First-principles data

Ti2AlC MAX phase (P63/mmc) by PBEsol -> density of states within about 0.2 eV of the Fermi level 0.341 states/eV per atom
CdS₂Sn (P-4m2), lattice parameters set to CdZnS₂ values by LDA (remark: doubtful) -> density of states within about 0.2 eV of the Fermi level 0.227 states/eV per atom
CaP₂Pd₂ (I4/mmm), lattice parameters set to SrPd₂P₂ values by optB88-vdW -> density of states within about 0.2 eV of the Fermi level 0.397 states/eV per atom
In (I4/mmm), +0.5% biaxial strain in the (001) plane by AM05 -> density of states within about 0.2 eV of the Fermi level 0.449 states/eV per atom, mean Fermi velocity 15.29 10⁵ m/s, Drude plasma energy (mean over directions) 10.64 eV, Drude plasma energy (in the basal plane) 10.77 eV, Drude plasma energy (along c) 10.39 eV, resistivity times mean free path, ρλ (mean over directions) 7.128 10⁻¹⁶ Ω m² [measured: unstrained In (I4/mmm): plasma energy 10.9 eV (unrestricted Drude plus two-Lorentz fit)]
CHf₂N (R3m) by PBEsol -> density of states within about 0.2 eV of the Fermi level 0.322 states/eV per atom, mean Fermi velocity 5.269 10⁵ m/s, Drude plasma energy (mean over directions) 4.265 eV, Drude plasma energy (in the basal plane) 4.191 eV, Drude plasma energy (along c) 4.411 eV, resistivity times mean free path, ρλ (mean over directions) 15.41 10⁻¹⁶ Ω m²
Pt2Si (I4/mmm) by PBE -> density of states within about 0.2 eV of the Fermi level 0.255 states/eV per atom, mean Fermi velocity 10.45 10⁵ m/s, Drude plasma energy (mean over directions) 7.038 eV, Drude plasma energy (in the basal plane) 5.902 eV, Drude plasma energy (along c) 8.883 eV, resistivity times mean free path, ρλ (mean over directions) 11.28 10⁻¹⁶ Ω m²
rock-salt ZrN (Fm-3m), +1.5% shear strain between [110] and [001] by PBE -> density of states within about 0.2 eV of the Fermi level 0.340 states/eV per atom, mean Fermi velocity 9.923 10⁵ m/s, Drude plasma energy (mean over directions) 8.667 eV, resistivity times mean free path, ρλ (mean over directions) 6.709 10⁻¹⁶ Ω m², energy relative to the unstrained cell 1.023 meV/atom, shear stress 1.816 GPa [measured: ZrN (Fm-3m): plasma energy 8.07 eV (film, 295 K, Drude-Lorentz fit to published optical spectra)]
ordered Ta₀.₂₅Nb₀.₇₅ (P4/mmm) by PBE+SOC -> density of states within about 0.2 eV of the Fermi level 1.480 states/eV per atom, mean Fermi velocity 4.734 10⁵ m/s
rock salt HgS (Fm-3m) by PBE -> density of states within about 0.2 eV of the Fermi level 0.445 states/eV per atom, mean Fermi velocity 5.554 10⁵ m/s
Cd₂Ge₂Sr (I4/mmm) by optB88-vdW -> density of states within about 0.2 eV of the Fermi level 0.403 states/eV per atom
B₂Zr (P6/mmm), lattice parameters set to TaB₂ values by PBE -> density of states within about 0.2 eV of the Fermi level 0.100 states/eV per atom, Drude plasma energy (mean over directions) 4.597 eV, Drude plasma energy (in the basal plane) 4.713 eV, Drude plasma energy (along c) 4.355 eV, resistivity times mean free path, ρλ (mean over directions) 21.99 10⁻¹⁶ Ω m², resistivity times mean free path, ρλ (in the basal plane) 20.65 10⁻¹⁶ Ω m²
CNTaTi (P4/mmm) by PBE -> density of states within about 0.2 eV of the Fermi level 0.352 states/eV per atom, mean Fermi velocity 7.765 10⁵ m/s
AuCuIn (F-43m), lattice parameters set to AuAgIn values by PBE -> density of states within about 0.2 eV of the Fermi level 0.438 states/eV per atom, mean Fermi velocity 9.937 10⁵ m/s
CaP₂Rh₂ (I4/mmm) by PBEsol -> density of states within about 0.2 eV of the Fermi level 0.568 states/eV per atom, shear modulus (Hill average) 79.98 GPa, Young's modulus (Hill average) 203.9 GPa, elastic constant C11 240.6 GPa, elastic constant C12 93.74 GPa, elastic constant C13 108.2 GPa
IrPt (P-6m2) by r²SCAN -> density of states within about 0.2 eV of the Fermi level 1.658 states/eV per atom, mean Fermi velocity 3.422 10⁵ m/s, Drude plasma energy (mean over directions) 7.205 eV, Drude plasma energy (in the basal plane) 7.224 eV, Drude plasma energy (along c) 7.166 eV, resistivity times mean free path, ρλ (mean over directions) 4.660 10⁻¹⁶ Ω m²
211 MAX phase AlCV₂, at 9 gigapascals by PBEsol -> density of states within about 0.2 eV of the Fermi level 0.515 states/eV per atom
AlB2-type B₂Ta (P6/mmm), -1.2% [11-20] uniaxial strain by PBEsol -> density of states within about 0.2 eV of the Fermi level 0.336 states/eV per atom, mean Fermi velocity 8.792 10⁵ m/s, Drude plasma energy (mean over directions) 9.236 eV, resistivity times mean free path, ρλ (mean over directions) 5.778 10⁻¹⁶ Ω m², energy relative to the unstrained cell 2.085 meV/atom, uniaxial stress, positive in tension -6.399 GPa
Al₂CaSi₂ (P-3m1), lattice parameters set to SrAl₂Si₂ values by PBEsol -> density of states within about 0.2 eV of the Fermi level 0.127 states/eV per atom, Drude plasma energy (mean over directions) 1.722 eV, Drude plasma energy (along c) 1.027 eV, resistivity times mean free path, ρλ (mean over directions) 81.50 10⁻¹⁶ Ω m², resistivity times mean free path, ρλ (in the basal plane) 63.44 10⁻¹⁶ Ω m², resistivity times mean free path, ρλ (along c) 189.1 10⁻¹⁶ Ω m²
bcc Li by PW91 -> density of states within about 0.2 eV of the Fermi level 0.479 states/eV per atom, mean Fermi velocity 8.400 10⁵ m/s, Drude plasma energy (mean over directions) 6.719 eV, resistivity times mean free path, ρλ (mean over directions) 9.443 10⁻¹⁶ Ω m² [measured: plasma energy 6.4 eV (Drude fit to optical data)]
B₂LaMo₂ (I4/mmm) by optB88-vdW -> density of states within about 0.2 eV of the Fermi level 0.294 states/eV per atom
CPbSc₃ (Pm-3m) by SCAN -> density of states within about 0.2 eV of the Fermi level 0.489 states/eV per atom
LaAl2Ge2 (P-3m1) by RPBE -> density of states within about 0.2 eV of the Fermi level 0.372 states/eV per atom
CHfNTa (P3m1) by WC -> density of states within about 0.2 eV of the Fermi level 0.197 states/eV per atom, mean Fermi velocity 4.994 10⁵ m/s
CoCuMoRh (I-4m2) by PBE -> density of states within about 0.2 eV of the Fermi level 0.833 states/eV per atom, mean Fermi velocity 3.041 10⁵ m/s
B1 NSc by AM05 -> density of states within about 0.2 eV of the Fermi level 0.031 states/eV per atom
TiMoGe4 (P4/mmm) by RPBE -> density of states within about 0.2 eV of the Fermi level 0.376 states/eV per atom
Si₂TaTi (P4/mmm) by PBEsol -> density of states within about 0.2 eV of the Fermi level 0.638 states/eV per atom, Drude plasma energy (mean over directions) 6.220 eV, Drude plasma energy (in the basal plane) 6.342 eV, Drude plasma energy (along c) 5.969 eV, resistivity times mean free path, ρλ (mean over directions) 8.189 10⁻¹⁶ Ω m², resistivity times mean free path, ρλ (in the basal plane) 8.078 10⁻¹⁶ Ω m²
cubic H₂Lu by PBEsol -> density of states within about 0.2 eV of the Fermi level 0.192 states/eV per atom, mean Fermi velocity 7.190 10⁵ m/s, shear modulus (Hill average) 58.18 GPa, Young's modulus (Hill average) 145.8 GPa, elastic constant C11 146.4 GPa, elastic constant C12 74.71 GPa
ordered Mo₀.₅W₀.₅C (P-6m2), lattice parameters set to TaWC₂ values by PBE -> density of states within about 0.2 eV of the Fermi level 0.182 states/eV per atom
Be₅Pd (F-43m) by r²SCAN -> density of states within about 0.2 eV of the Fermi level 0.139 states/eV per atom
β-CuPd, -2% [110] uniaxial strain by PBEsol (remark: doubtful) -> density of states within about 0.2 eV of the Fermi level 0.724 states/eV per atom
CTiW (I-4m2) by PW91 -> density of states within about 0.2 eV of the Fermi level 0.571 states/eV per atom